DFT results

According to r2SCAN, TlICl$_4$ (C2/c) has a formation energy per atom of -0.6 eV atom⁻¹.
At the r²SCAN+U level, CoNbO$_4$ (P$\bar{4}$2$_1$m) shows a formation energy per atom of -2.2 eV atom⁻¹.
At the HSE06 level, NaTl$_2$GaF$_6$ (Fm$\bar{3}$m) shows a formation energy per atom of -2.5 eV atom⁻¹.
According to HSE06, LiCrVF6 (P-31c) has a formation energy per atom of -3.1 eV atom⁻¹.
At the PBEsol level, YPaPt2 (Pmmn) shows a formation energy per atom of -1.1 eV atom⁻¹.
According to r2SCAN, KPtAu (Cmcm) has a formation energy per atom of -0.3 eV atom⁻¹.
At the r2SCAN level, CsCoCrCl$_6$ (F$\bar{4}$3m) shows a formation energy per atom of -1.4 eV atom⁻¹.
According to r²SCAN+U, LiMnVO$_5$ (P$\bar{1}$) has a formation energy per atom of -2.2 eV atom⁻¹.
According to r2SCAN, NbVNi$_2$Pt$_2$ (P4/mmm) (spin polarisation off) has a formation energy per atom of -0.4 eV atom⁻¹.
Experiment gives Sc5Ga3 (P63/mcm) a formation enthalpy of -475.2 kJ/mol (powder, 298 K, direct synthesis calorimetry). At the r2SCAN level, Sc$_5$Ga$_3$ (I4/mcm) shows a formation energy per atom of -0.6 eV atom⁻¹.
At the r2SCAN level, LiYPt2 (Fm-3m) shows a formation energy per atom of -0.9 eV atom⁻¹.
According to r2SCAN, TiV$_2$S$_4$ (Pmna) has a formation energy per atom of -1.4 eV atom⁻¹.